DFT results

1. chalcopyrite CuBSe₂, at 12 GPa: MS-PBEl hole effective mass mh* harmonically averaged over directions 0.399 m0
2. monoclinic C₆H₄ClNO (P2₁), at 1 GPa: DFT (LDA) hole effective mass mh* harmonically averaged over directions 4.798 m0
3. Mg3Hg2SeTe4 (R3m), +2% biaxial strain in the (0001) plane, other dimensions held: DFT-PBEsol hole effective mass mh* harmonically averaged over directions 0.115 m0, strain energy Es 7.301 meV/atom, avg. in-plane stress (+ = tension) 1.744 GPa
4. triclinic CuMnO₂ (P1̄), +2% [100] uniaxial strain: DFT-PBEsol hole effective mass mh* harmonically averaged over directions 1.675 m0, maximum site-projected spin moment 3.488 Bohr magnetons, strain energy Es 2.376 meV/atom, σ_uniaxial (tensile > 0) 3.574 GPa [experiment: unstrained CuMnO2 (triclinic, magnetically ordered, P-1): ordered moment 3.05 μB (powder, for Mn, earlier neutron diffraction)]